Hf2VIrO8 (Cmm2) | PBEsol+DMFT | computed band gap E_g: 0.00 eV
tetragonal AcAgOSe (P4/nmm, #129), +1% biaxial strain in the (110) plane | DFT-HSE06 | computed band gap E_g: 1.94 eV
monoclinic Pb₆S₃SeTe₂ (C2/m, #12), +3.6% shear strain between [010] and [100] | DFT-HSE06 | computed band gap E_g: 0.82 eV
rhombohedral Pb₃Hg₂SSe₄ (R3m, #160) | r2SCAN+SOC | computed band gap E_g: 0.30 eV
rhombohedral In₂NSb (R3m, #160) | HSE03 | computed band gap E_g: 0.00 eV
tetragonal Rh₂ZnIn (P4/mmm, #123) | HSE03 | computed band gap E_g: 0.00 eV
tetragonal Cu₂InGaTe₄ (I4̄, #82) | PBE0 | computed band gap E_g: 1.73 eV [experiment: Cu2InGaTe4 (alloy, I-42d): band gap 1.27 eV (film, optical absorption)]
hexagonal Sc₃Cu₂Zn₃ (P6̄2m, #189) | DFT-r2SCAN | computed band gap E_g: 0.00 eV
Cd5SSe4 (R3m) | HISS | computed band gap E_g: 1.94 eV
orthorhombic RbKNaF₃ (Imm2, #44) | DFT-HSE06 | computed band gap E_g: 7.08 eV
orthorhombic ZrTiGe₂O₈ (Immm, #71), at 5 GPa | DD-r2SCANH | computed band gap E_g: 3.93 eV
trigonal Mg₅ZnO₆ (P3̄m1, #164) | DFT-HSE06 | computed band gap E_g: 5.36 eV
MoBiAs (C2/m) | DFT-HSE06 | computed band gap E_g: 0.00 eV
zinc-blende BeSe (F-43m) | PBE0-1/3 | computed band gap E_g: 4.70 eV [experiment: band gap 4.0 eV]
triclinic MnSc₂S₂Se₂ (P1, #1) | DFT (LDA) | computed band gap E_g: 1.03 eV
Ti2Zr3WC3 (P3m1), on the lattice of Ti2Ta3WC3 | DFT-PBEsol | computed band gap E_g: 0.00 eV